DFT results

Formula  Space group  Case  Method  Result  measured
TiMoH4  P4/mmm  -  PBEsol  ρ(300 K) 19 μΩ-cm  -
yttrium osmium silicide YOs2Si2  I4/mmm  -  r2SCAN+rVV10  volume 17 A^3/atom  -
ScAsP4  P21/m  -  r2SCAN  crystal density 3.48 g cm⁻³; E_coh per atom 3.91 eV/atom  -
NaPaN2  R-3m  -  r2SCAN+rVV10  heat of formation -1.5 eV/atom  -
Cu2TeBr6  R-3  -  r2SCAN+rVV10  volume 28 A^3/atom  -
BaH(BH4)  P63mc  -  r2SCAN  algebraically smallest principal piezoelectric strain constant under a polar-axis field -9.6 pC/N; largest squared coupling factor of the thickness-shear mode 13.1 %; highest e31,f of a substrate-clamped film 0.52 C/m²; maximum piezoelectric energy-harvesting FOM (e31,f)²/(ε_0ε_r) 2.8 GPa  -
sodium lithium antimonide Na2LiSb  P63/mmc  gap: HSE06, wavelength: 760, thickness: 500  r2SCAN with independent particles and HSE06's gap, where absorption reaches 1 per μm  photon energy at which the absorption coefficient reaches 1 μm⁻¹ 1.43 eV  -
Ac-Au-In compound AcAu5In  I-4m2  -  r2SCAN  net spin moment 0.0 μB per atom  -
cesium cadmium telluride Cs2Cd3Te4  Ibam  -  r2SCAN  volume 39 A^3/atom  volume 37.08 Å³/atom (diffraction)
Mg6Al6Ge4S19  Pm  -  r2SCAN+rVV10  crystal density 2.72 g cm⁻³; E_hull (compound itself excluded from the hull) 57 meV atom⁻¹; E_coh per atom 4.25 eV/atom  -
PtSnS  Pca21  -  HSE06  computed bandgap 1.0 eV  -
LiMoSiAs  P4/nmm  -  PBEsol  ω_log 21.1 meV; product λ⟨ω²⟩ of EPC constant and mean square phonon frequency 181 meV²  -
zinc manganese fluoride ZnMnF4  P-4m2  -  r2SCAN+U  heat of formation -2.7 eV/atom  -
CsCu6P2  P4/mmm  -  PBE  net spin moment 0.0 μB per atom  -
scandium indium sulfide ScInS2  P63/mmc  -  r2SCAN  m*e along the lightest axis 0.48 m_e; electron effective mass in the heaviest direction 0.72 m_e; electron density-of-states effective mass 0.85 m_e; interband spacing to the next-higher band at the electron band edge 0.60 eV; minimum CB to CB+1 separation ΔE_min around the CBM 0.37 eV; hole effective mass in the lightest direction 0.15 m_e  -
GaSi2N2  P-3m1  -  PBEsol  crystal density 3.64 g cm⁻³; total density of states (TDOS) at EF 0.15 per eV per atom  -